DFT results

[r²SCAN] Ba2MgAsP (#36): rigidity modulus = 23 GPa, Young's modulus (Y) = 57 GPa
[r²SCAN] Sc8Ti9RhB36 (R-3m): rigidity modulus = 230 GPa, Young's modulus (Y) = 516 GPa
[r²SCAN] TcCo5In2 (#139): rigidity modulus = 75 GPa, Young's modulus (Y) = 194 GPa
[r²SCAN] Na4ThMo4O16 (#88): rigidity modulus = 20 GPa, Young's modulus (Y) = 52 GPa
[r2SCAN+U] Ba16Co15RhO48 (#2): rigidity modulus = 28 GPa, Young's modulus (Y) = 76 GPa
[r²SCAN] Mg2Cr3SbS8 (#166): rigidity modulus = 31 GPa, Young's modulus (Y) = 82 GPa
[r²SCAN] Sr2ZnAsN (#11): rigidity modulus = 35 GPa, Young's modulus (Y) = 88 GPa
[r2SCAN+rVV10] CdClF (#166): rigidity modulus = 14 GPa, Young's modulus (Y) = 36 GPa
[r2SCAN+rVV10] Bi2InSe4 (#166): rigidity modulus = 13 GPa, Young's modulus (Y) = 34 GPa
[r²SCAN] Mg3Ta4O12F2 (R-3m): rigidity modulus = 87 GPa, Young's modulus (Y) = 217 GPa
[r2SCAN+rVV10] ordered Sb2Se2.625S0.375 (#2): rigidity modulus = 14 GPa, Young's modulus (Y) = 35 GPa
[r2SCAN+rVV10] kesterite-type Cu2HgSnS4: rigidity modulus = 24 GPa, Young's modulus (Y) = 65 GPa
[GGA-PBEsol] θ-CuAl2 (#140): rigidity modulus = 44 GPa, Young's modulus (Y) = 116 GPa; vs experiment: shear modulus = 41.4 GPa (4.2 K, ultrasonic pulse-echo), Young's modulus = 103 GPa
[r²SCAN] La3NdHf4O14 (R-3m): rigidity modulus = 96 GPa, Young's modulus (Y) = 244 GPa
[r²SCAN] ZrNiGe2 (#55): rigidity modulus = 80 GPa, Young's modulus (Y) = 203 GPa
[r²SCAN] Er3CuAl3Sn2 (P-62m): rigidity modulus = 49 GPa, Young's modulus (Y) = 123 GPa
[GGA-PBEsol] CoNi3Ge4 (Pm): rigidity modulus = 71 GPa, Young's modulus (Y) = 185 GPa
[r²SCAN] Li7Pb2 (#164): rigidity modulus = 21 GPa, Young's modulus (Y) = 49 GPa
[r2SCAN+rVV10] HgBiAs (Pmn21): rigidity modulus = 19 GPa, Young's modulus (Y) = 49 GPa
[r2SCAN+rVV10] In5SnSb3Te (#20): rigidity modulus = 20 GPa, Young's modulus (Y) = 52 GPa
[r²SCAN] Zr2NiAs2 (#194): rigidity modulus = 73 GPa, Young's modulus (Y) = 189 GPa
[r²SCAN] UFe2Si2 (#139), non-spin-polarized: rigidity modulus = 113 GPa, Young's modulus (Y) = 284 GPa
[r²SCAN] Sr(SCN)2 (#15): rigidity modulus = 15 GPa, Young's modulus (Y) = 39 GPa
[r²SCAN] HfCoZn (Cmcm): rigidity modulus = 77 GPa, Young's modulus (Y) = 199 GPa